At the rVV10 level, rock-salt HfN in #225 shows a longitudinal acoustic velocity (v_L) of 5.84 km/s, a v_T of 3.28 km/s and a Θ_D of 469 K. As measured, it has a Debye temperature of 421 K (calorimetric).
At the r2SCANh level, zinc-blende InP in F-43m shows an ω_TO(Γ) of 300 cm-1. Measurements on InP (F-43m) find a zone-centre TO phonon of 307 cm⁻¹ (zincblende, 298 K).
At the SCAN level, baryte (BaSO4) shows a compression modulus of 61 GPa. Experiment gives BaSO4 (Pnma) a bulk modulus of 58.5 GPa (barite-type orthorhombic, powder, high-pressure x-ray diffraction).
At the PBEsol level, ZrSi2 in #63 shows a volume per atom of 16.3 Å3/atom. As measured, ZrSi2 (Cmcm) has a volume of 16.71 Å³/atom (diffraction).
According to LDA, BiSeI in Pnma has a formation energy per atom of -0.41 eV/atom. Experimentally, it has a formation enthalpy of -103 kJ/mol, or -0.355 eV per atom (at 298 K, by electromotive force measurements).
At the PBE+D3 level, orthorhombic CuGeO3 shows a formation energy per atom of -1.16 eV/atom.
According to r2SCANh, Yb2Ni12P7 in #174 has a formation energy per atom of -0.77 eV/atom.
According to r2SCAN+D3, BiSbTeSe2 in R3m has a formation energy per atom of -0.32 eV/atom.
At the BLYP level, spinel ZnCr2S4 shows a calculated minimum direct band gap of 1.06 eV.
According to LDA, BaTi4O9 in Pmmn has a formation energy per atom of -3.43 eV/atom.
According to HSE06+D3, orthoferrite YbFeO3 in Pnma has a volume per atom of 10.8 Å3/atom. As measured, it has a volume of 11.01 Å³/atom (diffraction).
According to r2SCAN, Lu5Sn3 in #193 has a formation energy per atom of -0.74 eV/atom.
According to SCAN, rock-salt LaP has a calculated minimum direct band gap of 0.36 eV.
According to optB88-vdW, inverse spinel NiFe2O4 in #74 has a formation energy per atom of -1.37 eV/atom. In the lab, NiFe2O4 (Fd-3m) shows a formation enthalpy of -1084 kJ/mol (298 K).
At the AM05 level, phenakite (Be2SiO4) shows a compression modulus of 178 GPa. Measurements on Be2SiO4 (R-3) find a bulk modulus of 201 GPa (high-pressure X-ray diffraction).
At the mTASK level, orthorhombic V2O5 in #59 (based on the r²SCAN-rVV10 crystal structure) shows a calculated minimum direct band gap of 2.92 eV. When it is measured, the smallest direct gap is 2.3 eV (powder, diffuse reflectance).
According to revPBE, Cr23C6 in #225 has a spin magnetic moment μ_S on the chromium atom of 0.00 Bohr magnetons.
According to PBE0, ZrI3 in #59 has a formation energy per atom of -1.16 eV/atom. Experimentally, ZrI3 (phase not stated) has a formation enthalpy of -397.48 kJ/mol (298 K).
According to BEEF-vdW, antifluorite Be2C has a calculated bandgap of 1.28 eV.
According to PBE0, rhombohedral CsGeBr3 has a unit-cell parameter a of 8.020 Å and a c-axis lattice parameter of 10.362 Å. Experiment gives CsGeBr3 (R3m) a = 7.899, c = 9.998 Å (powder X-ray diffraction).
At the revPBE+D3 level, Ti2InC in P63/mmc shows a C33 of 286 GPa, a C44 of 104 GPa and a C66 of 122 GPa.
According to HSEsol, ZnS2 in Pa-3 has a calculated bandgap of 2.42 eV. In experiments on it, the band gap is 2.7 eV.
According to r2SCAN+D3, chalcopyrite CuGaTe2 in I-42d has a formation energy per atom of -0.31 eV/atom. Experiment gives it a formation enthalpy of -168.2 kJ/mol.
At the B3LYP level, rock-salt PbSe in #225 (remark: negative for an imaginary frequency, so the structure is unstable in this method) shows an ω_TO(Γ) of -44.0 cm-1. Measurements on it find a zone-centre TO phonon of 44 cm⁻¹ (300 K).